* tetragonal Na₂SrTa₂O₇ in I4/mmm: r²SCAN cell volume per atom 13 A^3/atom
* La5Pb3Se in P63/mcm: r²SCAN bulk modulus K 53 GPa
* orthorhombic Cs₄FeS₅ in Cmmm: r²SCAN+rVV10 largest atom-resolved magnetic moment 3.24 μ_B, net magnetization 0.00 T, magnetic energy difference ΔE = E_other − EFM (lowest-energy other order) -575 meV per magnetic atom
* monoclinic ordered VI₀.₅Br₁.₅ in Pc: HSE06 calculated energy band gap 3.4 eV
* hexagonal MnPtBe in P6̄2m: a learned potential, which relaxed it where DFT didn't MLIP equilibrium volume V0 12.57 A^3/atom, MLIP formation energy of the MLIP-relaxed structure -0.527 eV/atom, energy relative to competing phases after MLIP-only relaxation 9 meV/atom
* Cs2KOsO6 in Fmm2: r²SCAN crystallographic density Dx 5.25 g/cm³, formation energy ΔEcp relative to the most competing phases 8 meV/atom, E_coh 4.18 eV/atom
* monoclinic K₄GeO₄ (potassium orthogermanate) in C2/c: PBE cell volume per atom 19 A^3/atom; vs experimental value: K4GeO4 (P-1): volume = 18.37 Å³/atom (diffraction)
* trigonal NaTi₆H₂Cl₁₄ in P3̄m1, double counting: following, kelvin: 600: PBEsol+DMFT at 600 K, paramagnetic DMFT bandgap Eg in the PM phase 0.0 eV, mass enhancement m*/m from DFT+DMFT 2.9, γ_DMFT per f.u. 167.4 mJ/(mol K²), maximum single-axis long-lived local moment of the paramagnetic phase from DMFT 0.9 μ_B, maximum instantaneous local moment along a single axis (DMFT) 1.64 μ_B
* Sr2BN2(N3) in R-3m: r²SCAN+rVV10 formation enthalpy -0.8 eV/atom
* BaLu2ThO6 in Pmc21: HSE06 cell volume per atom 15 A^3/atom
* orthorhombic CrF₂ (chromium difluoride) in Pca2₁: r²SCAN+U+rVV10 crystallographic density Dx 3.87 g/cm³, formation energy ΔEcp relative to the most competing phases 52 meV/atom; vs experimental value: CrF2 (P21/c): density = 3.79 g/cm³ (298 K)
* rutile-type zirconium oxide: HSE06 calculated energy band gap 5.2 eV; vs experimental value: ZrO2 (P21/c): band gap = 5.5 eV
* triclinic Li₃Cr₂O₅ in P1̄: r²SCAN+U largest atom-resolved magnetic moment 2.23 μ_B, net magnetization 0.00 T, magnetic energy difference ΔE = E_other − EFM (lowest-energy other order) -11 meV per magnetic atom
* orthorhombic TmFeNi₃B₄ in Pmm2: PBE cell volume per atom 10 A^3/atom
* rhombohedral CuNiF₆ in R3̄: r²SCAN+rVV10 cell volume per atom 11 A^3/atom
* rhombohedral KAgPtBr₆ in R3: r²SCAN+rVV10 net spin moment 0.0 Bohr magnetons per atom